1. Ti$_3$SnO$_8$ [C222, orthorhombic]: MACE-MPA-0 (machine-learned potential) Θ$_D$ (elastic) 499.5 K
2. HfGeTe$_4$ [Cmc2$_1$, orthorhombic]: PBEsol volume 28.3 Å³/atom [expt.: volume = 29.03 Å³/atom (290 K, diffraction)]
3. LiBiPb$_2$O$_6$ [R3, rhombohedral], Hf at the Pb position (site 2 of 2), 1 in 6: rSCAN (remark: doubtful: it includes the strain energy of another functional's geometry) substitution energy -8.30 eV
4. ordered AlAs$_{0.2}$Sb$_{0.8}$ [R3m, rhombohedral], (11$\bar{2}$0) surface plane, 8.6 Å film: r2SCAN+D3(BJ) CBM depth below vacuum 4.20 eV